C15 NbCo2 [Fd-3m], (001) plane strained biaxially by +3%
functional: DFT (r2SCAN)
cell volume per atom: 12.8 Å3/atom
experimental value: unstrained NbCo2 (Fd-3m): volume = 12.95 Å³/atom (diffraction)

Si-III, (001) plane strained biaxially by -2%
functional: DFT (r2SCAN)
cell volume per atom: 17.8 Å3/atom
experimental value: unstrained Si (Ia-3): volume = 18.26 Å³/atom (diffraction)

BaMg2P2O8 [R-3]
functional: DFT-PBEsol
cell volume per atom: 12.0 Å3/atom

CsVOBr2Cl2 [C2]
functional: N12-SX
cell volume per atom: 31.0 Å3/atom

InGaB2N4 [I-42m], +0.8% biaxial strain in the (110) plane
functional: PET-OMat-S (machine-learned potential)
cell volume per atom: 9.5 Å3/atom

CaCO3 [R32]
functional: PET-OMat-S (machine-learned potential)
cell volume per atom: 12.9 Å3/atom
experimental value: CaCO3 (R-3c): volume = 12.22 Å³/atom (diffraction)

ordered LaGaTe0.5Se1.5 [Pm]
functional: optPBE-vdW
cell volume per atom: 26.7 Å3/atom

Zr3Sn [P6_3/mmc]
functional: DFT (LDA)
cell volume per atom: 21.0 Å3/atom
experimental value: Zr3Sn (Pm-3n): volume = 22.31 Å³/atom (diffraction)

HfWO4 [I4_1md]
functional: DFT-PBEsol
cell volume per atom: 11.8 Å3/atom

ordered Ta3Te1.5S0.5 [Amm2], [010] axis strained uniaxially by -3%
functional: HSE06+D3(BJ)
cell volume per atom: 19.5 Å3/atom

Ti3VC3N [Amm2]
functional: AM05
cell volume per atom: 9.4 Å3/atom

Rh5Co [P4/mmm]
functional: PET-OMat-S (machine-learned potential)
cell volume per atom: 13.6 Å3/atom

GeS2 [I-42d]
functional: BEEF-vdW
cell volume per atom: 25.4 Å3/atom
experimental value: volume = 22.88 Å³/atom (diffraction)

LiMoOsIn [F-43m]
functional: r2SCAN+SOC
cell volume per atom: 15.2 Å3/atom

ordered In0.6Al0.4P0.4Sb0.6 [R3m], (0001) plane strained biaxially by -3%
functional: SevenNet-0 (machine-learned potential)
cell volume per atom: 28.9 Å3/atom

Mo2VSi3 [Amm2]
functional: hybrid DFT (HSE06)
cell volume per atom: 13.5 Å3/atom

Cs2NaAsBr2Cl4 [I4/mmm]
functional: MACE-MPA-0 (machine-learned potential)
cell volume per atom: 32.4 Å3/atom

NbPd6Sn [P4/mmm]
functional: DFT-PBEsol
cell volume per atom: 15.3 Å3/atom

RbBrF2 [R-3m], -2.25% biaxial strain in the (0001) plane
functional: DFT-PBEsol
cell volume per atom: 26.4 Å3/atom

LuCoIrGe2 [I-4m2], -1.5% biaxial strain in the (001) plane
functional: hybrid DFT (HSE06)
cell volume per atom: 15.9 Å3/atom

CrTiSi3C5 [P3m1], +0.5% biaxial strain in the (0001) plane
functional: r2SCANh
cell volume per atom: 11.1 Å3/atom

K6Hg3O [C2/m], at 2 GPa
functional: hybrid DFT (HSE06)
cell volume per atom: 32.9 Å3/atom

Ru2Ni [P-3m1], (0001) plane strained biaxially by +2.4%
functional: PET-OMat-S (machine-learned potential)
cell volume per atom: 13.5 Å3/atom

RbH2SI [Pmma]
functional: DFT-PBEsol
cell volume per atom: 31.2 Å3/atom